First-principles data

higher manganese silicide Mn4Si7 was studied in DFT-HSE06, where its theoretical lowest direct bandgap equals 1.32 eV. Experimentally, Mn4Si7 (P-4c2) has a smallest direct gap of 0.9 eV (film, optical absorption).
A (010) slab of perovskite calcium zirconium sulfide was studied in band alignment (HSE06, as a correction to r2SCAN+rVV10) (remark: from the mean of two faces 1.5 eV apart; about 0.9 eV more on a face of like energy), where its min(CBO, VBO) with respect to rutile TiO2 (HSE06) equals -2.32 eV and its HSE06 valence band offset Ev(rutile TiO2) − Ev(material) equals -2.32 eV.